First-principles data

Formula	Space group	System	expt.	Method	Remark	Result
(11-20)-oriented rhombohedral V3Ru3Ga2 surface	R3m	8.4 Å thick	-	hybrid DFT (HSE06)	-	work function 4.63 eV
SrZn	-	(001) thin film, ~12 Å thick, outermost Zn replaced by Cd	-	optPBE-vdW	-	electronic density of states near the Fermi level (within about 0.2 eV) 0.963 states/eV per atom
monoclinic LaNiAl	P2_1/c	aluminum-site gallium, 1 of 8 replaced	-	DFT (PBEsol)	-	substitutional energy -0.26 eV
ordered InP0.8Sb0.2	-	(010) thin film, thickness ≈ 11 Å, indexed as {110} in the underlying cubic cell, As substituted for the outermost P	-	hybrid DFT (HSE06)	-	IP 4.91 eV
orthorhombic CuSiO3	Pmma	copper-site iron, 1 of 8 replaced	undoped CuSiO3 (dehydrated dioptase, R-3): band gap = 3.52 eV (powder, 300 K, UV-VIS reflectance)	hybrid DFT (HSE06)	not the ground state; doubtful	calculated widest gap in the density of states around EF 2.108 eV
monoclinic In7As5Sb2	C2/m	antimony-site tin, 1 of 4 replaced	-	rev-vdW-DF2	doubtful: it includes the strain energy of another functional's geometry	substitutional energy 0.14 eV
(001)-oriented orthorhombic Mg5In6Al surface	Immm	6.8 Å thick	-	hybrid DFT (HSE06)	-	calculated E_gap 0.00 eV
LiAlO2	R3m	-	LiAlO2 (P41212): volume = 10.52 Å³/atom (diffraction)	MACE-MPA-0 (machine-learned potential)	-	volume 10.5 Å3/atom